formula, space group, expt., theory, result
BaCu2TiS4, Pbcm, -, hybrid DFT (HSE06), theoretical Eg^dir 2.41 eV; theoretical Eg (with SOC) 2.40 eV
Be4Si4SbAs7, P1, -, hybrid DFT (HSE06), theoretical Eg^dir 1.53 eV; theoretical Eg (with SOC) 1.16 eV; crystal density 4.23 g/cm³; decomposition energy (negative if stable) 30 meV atom⁻¹
cubic Zn₃WN₄, "P4̄3m, #215", -, hybrid DFT (HSE06), theoretical Eg^dir 3.64 eV; crystal density 7.40 g/cm³
orthorhombic cesium trichlorostannate, "Pnma, #62", "CsSnCl3 (cubic perovskite, Pm-3m): band gap = 2.83 eV (powder, 300 K, UV-visible diffuse reflectance)", r2SCAN+rVV10, theoretical Eg^dir 1.19 eV
tetragonal Ca₃CdO₄, "I4/mmm, #139", -, hybrid DFT (HSE06), theoretical Eg^dir 4.09 eV; crystal density 4.54 g/cm³
hexagonal Mg₂Sc₂Te₅, "P6₃/mmc, #194", -, r2SCAN+rVV10, theoretical Eg^dir 1.78 eV
LuCuO2, P63/mmc, -, hybrid DFT (HSE06), theoretical Eg^dir 4.13 eV
hexagonal Cs₃Y₂I₉, "P6₃/mmc, #194", -, hybrid DFT (HSE06), theoretical Eg^dir 3.60 eV